According to CHGNet 0.3.0 (machine-learned potential), LaFeNi4 (space group P-6m2) ((11-20) in-plane biaxial strain of +2.4%) has an elastic strain energy of 8.397 meV atom⁻¹ and an average in-plane normal stress (+ tensile, − compressive) of 3.969 GPa. According to DFT (LDA), MgCuO2 (space group P-6m2) ((0001)-plane biaxial strain: +2%, cell clamped out of plane) (remark: doubtful) has an elastic strain energy of 8.182 meV atom⁻¹. At the revPBE+D3(BJ) level, SnSi3C2Ge2 (space group P3m1) shows a θD^el of 460.4 K. At the Stillinger-Weber (force field) level, Cd4ZnTe5 (space group Cm) ((001) in-plane biaxial strain of -0.5%) shows an elastic strain energy of 0.375 meV atom⁻¹ and an average in-plane normal stress (+ tensile, − compressive) of -0.374 GPa. At the DFT-PBEsol level, Ga3PAs2 (space group Pmm2) shows a crystallographic density Dx of 4.958 g/cm^3, an average nearest-neighbour interatomic distance of 2.398 Å, an a-axis length of 3.952 Å, a b of 11.86 Å and a cell parameter along the c axis of 5.573 Å. According to DFT-r2SCAN, PbPdS2 (space group Imma) (at p = 2 GPa) has a distance from palladium to the furthest atom in its first coordination sphere of 2.330 Å and a ΔV/V of -4.362 %. When Ge2Bi2Te5 (P-3m1) is measured, the formation enthalpy is -210 kJ/mol (powder, 298 K, EMF of concentration cells). According to optB88-vdW, Ge2Bi2Te5 (space group Cm) has a formation energy per atom of -0.13 eV/atom. According to DFT-PBE, MgSc2C2 (space group P-6m2) has a V/N of 15.7 Å³/atom. At the MACE-MPA-0 (machine-learned potential) level, VMoP2 (space group P-6m2) shows a formation energy per atom of -0.49 eV/atom. At the DFT-r2SCAN level, WMo3C4 (space group P6_3/mmc) ((0001)-plane biaxial strain: +2.4%, cell clamped out of plane) shows an average nearest-neighbour interatomic distance of 2.233 Å, a shortest bond length from W to its first coordination sphere of 2.228 Å and a distance from tungsten to the furthest atom in its first coordination sphere of 2.228 Å. At the DFT-PBE level, Ti5C2N3 (space group R-3m) shows a formation energy per atom of -1.43 eV/atom. According to PET-MAD-S 1.6 (machine-learned potential), TiNbCo4 (space group F-43m) (+3% biaxial strain in the (110) plane, other dimensions held) has an elastic strain energy of 30.14 meV atom⁻¹ and an average in-plane normal stress (+ tensile, − compressive) of 12.70 GPa. At the DFT-PBE level, Nb2SeS (space group P-6m2) shows a D(E) averaged from about 0.2 eV below to about 0.2 eV above EF of 0.748 states/eV per atom and a mean Fermi speed of 4.449 10⁵ m/s. At the DFT-PBEsol level, PtCoNi2Si4 (space group Pm) shows a shortest bond length from Si to its first coordination sphere of 2.226 Å and a distance from silicon to the furthest atom in its first coordination sphere of 2.592 Å. At the DFT-r2SCAN level, AlBN2 (space group P3m1) shows a hole effective mass (harmonic mean over directions) of 0.788 m_e. According to DFT-PBE, a nanosheet of GeSb2STe3 (uniaxially strained in-plane by -3%, normal to a shortest lattice vector) (remark: doubtful) has a conduction band minimum below the vacuum level of 4.46 eV. At the PBE+D3(BJ) level, B2NP (space group Cm) (+1.2% [001] uniaxial strain) shows an elastic strain energy of 1.700 meV atom⁻¹ and a stress along the uniaxial loading direction (positive for tension) of 4.804 GPa. At the rev-vdW-DF2 level, SnGeSe2 (space group Cmc2_1) (remark: doubtful: the gap is so narrow that the bands may be inverted) shows a hole effective mass (harmonic mean over directions) of 0.295 m_e. According to r²SCAN+D3(BJ), a nanosheet of SnCdSe2 (+3% uniaxial strain along the shortest lattice vector, other dimensions fixed) (remark: doubtful) has an ionization potential of 5.67 eV. According to PBE+D3(BJ), InGaS2 (space group P-6m2) has a hole effective mass (harmonic mean over directions) of 0.368 m_e, a G_Hill of 17.71 GPa, a Hill Young's modulus EH of 44.78 GPa, an elastic constant C11 of 87.40 GPa and an elastic constant C12 of 26.78 GPa. According to PW91, PbZn2PSb (space group P4mm) (at 1 GPa) has a D(E) averaged from about 0.2 eV below to about 0.2 eV above EF of 0.392 states/eV per atom. According to DFT (LDA), LiCAF (LiCAF) has a CBM effective mass of 0.58 m_e. According to DFT-PBEsol, trigonal magnesium antimonide ((11-20) in-plane biaxial strain of +1%) (remark: without LO-TO splitting) has a maximum zone-center phonon frequency (no LO-TO splitting) of 243 cm-1. According to DFT-r2SCAN, SnGeC2 (space group Cm) has a CBM effective mass of 0.18 m_e.